Calculated properties

With HSE06+D3, we obtain for tetragonal ordered Hg0.4Cd0.4Zn0.2Te (I-4m2) a mean atomic volume of 32.3 Å³ per atom.
With r²SCAN+rVV10, we obtain for orthorhombic Ta4Ga2N (Pbam) a mean atomic volume of 15.3 Å³ per atom.
With r²SCAN+U, we obtain for Pb2ZrTiO6 (P4mm) a mean atomic volume of 13.8 Å³ per atom.
Calculations on orthorhombic ScCrB4 (Pbam) with DFT-r2SCAN yield a mean atomic volume of 9.0 Å³ per atom.
With r²SCANh, we obtain for rhombohedral LaAgO2 (R-3m) a mean atomic volume of 19.4 Å³ per atom.
Calculations on cubic scandium monotelluride (Fm-3m) with r²SCAN+rVV10 yield a mean atomic volume of 25.1 Å³ per atom. As measured, ScTe (P63/mmc) has a volume of 24.71 Å³/atom (293 K, diffraction).
Calculations on WGeAs (C2/m) with r²SCAN+rVV10 yield a mean atomic volume of 16.7 Å³ per atom.
With DFT-PBEsol, we obtain for orthorhombic BiCd2O2(AsO4) (Cmc2_1) a mean atomic volume of 13.9 Å³ per atom.
Calculations on hexagonal Sc3Ir2In3 (P-62m) with DFT-r2SCAN yield a mean atomic volume of 19.7 Å³ per atom.
With DFT-r2SCAN, we obtain for MgAl30N32Po (P-43m) (no spin) a mean atomic volume of 10.7 Å³ per atom.
Calculations on monoclinic Pt11InGe24 (P2/m) with DFT-r2SCAN yield a mean atomic volume of 18.3 Å³ per atom.
Calculations on orthorhombic neodymium ferrite with DFT-HSE06 yield a mean atomic volume of 11.8 Å³ per atom. When it is measured, the volume is 11.82 Å³/atom (293 K, diffraction).
Calculations on K3BiO4 (P-1) with DFT-r2SCAN yield a mean atomic volume of 18.9 Å³ per atom. In the lab, K3BiO4 (P-1) shows a volume of 18.71 Å³/atom (diffraction).
With r²SCAN+rVV10, we obtain for orthorhombic BiAlTe (Pnma) a mean atomic volume of 31.9 Å³ per atom.
Calculations on trigonal Ti9O2N4 (P-3c1) with DFT-r2SCAN yield a mean atomic volume of 11.1 Å³ per atom.
Calculations on tetragonal Ag2MgSiSe4 (I-42m) with DFT-r2SCAN yield a mean atomic volume of 25.2 Å³ per atom.
Calculations on Sr8Y3Cu8RhNb4O32 (P1) with r²SCAN+U yield a mean atomic volume of 12.3 Å³ per atom.
Calculations on tetragonal Rb2Pt2Ge (I4/mmm) with optB86b-vdW yield a mean atomic volume of 27.4 Å³ per atom.
Calculations on anti-CdI2-type ditantalum carbide with DFT-r2SCAN yield a mean atomic volume of 13.8 Å³ per atom. Experimentally, it has a volume of 13.77 Å³/atom (293 K, diffraction).
With DFT-r2SCAN, we obtain for orthorhombic copper manganite (Imma) a mean atomic volume of 10.3 Å³ per atom. When CuMn2O4 (Fd-3m) is measured, the volume is 10.25 Å³/atom (diffraction).
With DFT-r2SCAN, we obtain for orthorhombic Tb2NiRh2 (Cmce) a mean atomic volume of 18.8 Å³ per atom.
With DFT-PBEsol, we obtain for orthorhombic W2Si (Fddd) a mean atomic volume of 14.3 Å³ per atom.
Calculations on cubic Nb4Fe2N (Fd-3m) with DFT-r2SCAN yield a mean atomic volume of 14.2 Å³ per atom.
Calculations on Ca3Sn2O7 (Cmc21) with r²SCAN+rVV10 yield a mean atomic volume of 12.9 Å³ per atom.